{"compound": "Ti₂CS", "space_group": "P6₃/mmc, no. 194", "experiment": "volume 12.49 Å³/atom (diffraction)", "method": "PBE+D3", "cell volume per atom [Å3/atom]": 12}
{"compound": "vanadium", "space_group": "Im3̄m, no. 229", "method": "vdW-DF-cx", "V spin moment [μB]": 0.00}
{"compound": "Na3Sn2ClF6", "space_group": "R-3c", "method": "revPBE+D3", "calculated direct band gap [eV]": 3.51}
{"compound": "Ba₄Ga₄SnSe₁₂", "space_group": "P4̄2₁c, no. 114", "experiment": "volume 28.69 Å³/atom (153 K, diffraction)", "method": "MS2", "cell volume per atom [Å3/atom]": 29}